Computed values

compound  symmetry  theory  remark  result  observed
CdHgTe2  Cm, monoclinic  DFT (PBEsol)  without LO-TO splitting  highest-frequency Γ mode without LO–TO splitting 149 cm-1  -
W2RuC2N  Amm2, orthorhombic  HISS  -  theoretical band gap 0.00 eV  -
Nb  R-3m, rhombohedral  DFT (PBEsol)  -  mean density of states in a window of roughly ±0.2 eV centred on EF 1.498 states/eV per atom; Fermi-surface average of vF 5.677 10⁵ m/s; polarization-averaged intraband plasma energy 9.421 eV; in-plane Drude plasma frequency 9.341 eV; c-axis Drude plasma frequency 9.577 eV; direction-averaged ρλ 3.809 10⁻¹⁶ Ω m²  Nb (Im-3m): plasma energy = 7.21 eV (from infrared Drude fit, optical), plasma energy = 7.91 eV (from infrared Drude fit, optical), product of resistivity and mean free path = 3.7 10⁻¹⁶ Ω m² (the empirical constant of Goodman and Kuhn)
Ga2ScLa  Cmmm, orthorhombic  WC  -  mean density of states in a window of roughly ±0.4 eV centred on EF 0.667 states/eV per atom  -